DFT results

As measured, UO3 (P-3m1) has a band gap of 2.26 eV (film, UV-vis spectroscopy). When the Cl_O defect (2-fold site) in α-UO3 (space group P-3m1) (1-in-27 replacement) is calculated with HSE06 (remark: doubtful: the cells may differ in a second way, such as a distortion that only some of them made, so their differences needn't come from the stated change), the computed width of the largest electronic gap close to E_F is 1.561 eV and the computed energy of the lowest unoccupied state relative to the highest occupied state is 1.561 eV.

We ran r2SCAN0 on Li2FeBr4 (space group Cmmm) (remark: doubtful) and found that its computed width of the largest electronic gap close to E_F is 4.674 eV.

As measured, Ga2Te5 (I4/m) has a smallest direct gap of 1.36 eV (film, optical absorption corrected for scattering). When the Hf_Ga defect in Ga2Te5 (space group I4/m) (1-in-8 replacement) is calculated with HSE06, the computed width of the largest electronic gap close to E_F is 1.481 eV and the computed energy of the lowest unoccupied state relative to the highest occupied state is 0.000 eV.

We ran DD-RSH-CAM on the S_O defect in YOCl (space group R-3m) (1-in-8 replacement) and found that its computed width of the largest electronic gap close to E_F is 6.271 eV and its computed energy of the lowest unoccupied state relative to the highest occupied state is 6.271 eV.